Calculated properties

rhombohedral Mo<sub>2</sub>CrMn<sub>3</sub> (R-3m, #166), +1% biaxial strain in the (0001) plane, other dimensions held / MS-PBEl / density of states within about 0.2 eV of the Fermi level 1.333 states/eV per atom / energy relative to the unstrained cell 3.749 meV/atom / mean in-plane stress, positive in tension 5.940 GPa
orthorhombic NbPt (Pmma, #51) / r²SCAN+SOC / density of states within about 0.2 eV of the Fermi level 0.822 states/eV per atom / mean Fermi velocity 4.060 10⁵ m/s
trigonal Hf<sub>2</sub>ZrTaN<sub>4</sub> (P3m1, #156) / r2SCAN meta-GGA / density of states within about 0.2 eV of the Fermi level 0.336 states/eV per atom
CaAg2Ge2 (I4/mmm) / HSE06 hybrid DFT / density of states within about 0.2 eV of the Fermi level 0.252 states/eV per atom
tetragonal Zn<sub>8</sub>Al (I4/mmm, #139) / PBEsol+D3(BJ) / density of states within about 0.2 eV of the Fermi level 0.287 states/eV per atom
trigonal TaNb<sub>2</sub>HfC<sub>4</sub> (P3m1, #156) / WC / density of states within about 0.2 eV of the Fermi level 0.497 states/eV per atom
monoclinic RuAl (P2/m, #10), on the lattice of AgAl / N12 / density of states within about 0.2 eV of the Fermi level 1.038 states/eV per atom
orthorhombic TaNbRh<sub>2</sub>Pt<sub>2</sub>Zn<sub>2</sub> (C222, #21) / r2SCAN meta-GGA / density of states within about 0.2 eV of the Fermi level 0.319 states/eV per atom
trigonal AsP (P-3m1, #164), at 2 GPa / r²SCAN+D3(BJ) / density of states within about 0.2 eV of the Fermi level 0.147 states/eV per atom / mean Fermi velocity 7.044 10⁵ m/s
tetragonal Sc<sub>2</sub>RhPd (P4/mmm, #123) / HSE06 hybrid DFT (remark: doubtful: differences from other cells or methods may come from unequal k-meshes, smearings or other settings) / density of states within about 0.2 eV of the Fermi level 0.397 states/eV per atom
CoAl3 (Cmcm) / TPSS / density of states within about 0.2 eV of the Fermi level 0.448 states/eV per atom
orthorhombic TaPt<sub>5</sub> (Cmmm, #65) / DFT (PBEsol) / density of states within about 0.2 eV of the Fermi level 0.739 states/eV per atom
ZnGa3Si4 (Imm2) / v2-sregTM / density of states within about 0.2 eV of the Fermi level 0.390 states/eV per atom
orthorhombic W<sub>2</sub>RuNi (Pmm2, #25), +2% uniaxial strain along [001], other dimensions held / revTPSS (remark: doubtful: the average over energy may be far from the value at the Fermi level itself, and can even change the other way) / density of states within about 0.2 eV of the Fermi level 0.953 states/eV per atom
orthorhombic Ca<sub>2</sub>ZnNi<sub>2</sub> (Immm, #71), on the lattice of Ca2MgNi2 / vdW-DF-cx / density of states within about 0.2 eV of the Fermi level 0.510 states/eV per atom
monoclinic PtNiSe<sub>4</sub> (P2/m, #10) / vdW-DF-cx / density of states within about 0.2 eV of the Fermi level 0.459 states/eV per atom
hexagonal CrSnO<sub>2</sub> (P6<sub>3</sub>/mmc, #194) / HISS / density of states within about 0.2 eV of the Fermi level 0.079 states/eV per atom / spin polarisation near the Fermi level -0.87 % / largest spin moment on one atom 2.659 μB
Hf4PtCu (P4/mmm) / HSE06 hybrid DFT / density of states within about 0.2 eV of the Fermi level 0.480 states/eV per atom
NiSi (C2/m) / vdW-DF-cx / density of states within about 0.2 eV of the Fermi level 0.410 states/eV per atom / mean Fermi velocity 7.550 10⁵ m/s
tetragonal ScZr<sub>4</sub>NbSi<sub>4</sub> (P4/m, #83) / r²SCAN+SOC / density of states within about 0.2 eV of the Fermi level 0.723 states/eV per atom
tetragonal Pt<sub>3</sub>Ni<sub>2</sub>In (P4/mmm, #123), on the lattice of Pt3Ni2Au / vdW-DF-C09 / density of states within about 0.2 eV of the Fermi level 1.145 states/eV per atom / spin polarisation near the Fermi level -47.16 % / largest spin moment on one atom 0.567 μB
orthorhombic TaPd<sub>2</sub> (Immm, #71), -1.5% biaxial strain in the (100) plane / r²SCAN+rVV10 / density of states within about 0.2 eV of the Fermi level 0.541 states/eV per atom / mean Fermi velocity 5.223 10⁵ m/s / energy relative to the unstrained cell 6.935 meV/atom / mean in-plane stress, positive in tension -4.451 GPa
orthorhombic Na<sub>4</sub>In<sub>2</sub>PSb (Amm2, #38) / DFT (PBEsol) / density of states within about 0.2 eV of the Fermi level 0.498 states/eV per atom
WSnS2Se2 (P-3m1) / DFT-LDA / density of states within about 0.2 eV of the Fermi level 0.249 states/eV per atom
rhombohedral SrPd<sub>2</sub>Sb (R-3m, #166) / WC / density of states within about 0.2 eV of the Fermi level 0.459 states/eV per atom / mean Fermi velocity 5.874 10⁵ m/s
orthorhombic WPt (Amm2, #38) / PBEsol+SOC / density of states within about 0.2 eV of the Fermi level 0.579 states/eV per atom
cubic Co<sub>2</sub>FeSi (Fm-3m, #225) / LAK / density of states within about 0.2 eV of the Fermi level 0.143 states/eV per atom / spin polarisation near the Fermi level 95.66 % / largest spin moment on one atom 3.127 μB [lab value: ordered moment 2.6 μB (L2_1 full Heusler, for Fe, 300 K, XMCD at L2)]
ScHfRhZn (P4mm) / DFT (PBEsol) (remark: doubtful) / density of states within about 0.2 eV of the Fermi level 0.835 states/eV per atom / mean Fermi velocity 2.930 10⁵ m/s
tetragonal BaAuCd<sub>3</sub> (I4mm, #107) / DFT-LDA / density of states within about 0.2 eV of the Fermi level 0.587 states/eV per atom
tetragonal Mg<sub>4</sub>CuGa (I422, #97), +1.5% biaxial strain in the (100) plane / r²SCAN+SOC / density of states within about 0.2 eV of the Fermi level 0.333 states/eV per atom / mean in-plane stress, positive in tension 0.788 GPa
orthorhombic Ti<sub>2</sub>Rh<sub>2</sub>Co<sub>3</sub>Ni (Fmmm, #69), +2.4% uniaxial strain along [001] / r²SCAN+SOC / density of states within about 0.2 eV of the Fermi level 0.923 states/eV per atom
hexagonal Ni<sub>3</sub>AuSn<sub>2</sub> (P6/mmm, #191), on the lattice of Ni3InSn2 / HSE06 hybrid DFT / density of states within about 0.2 eV of the Fermi level 0.375 states/eV per atom / spin polarisation near the Fermi level -0.65 % / largest spin moment on one atom 0.086 μB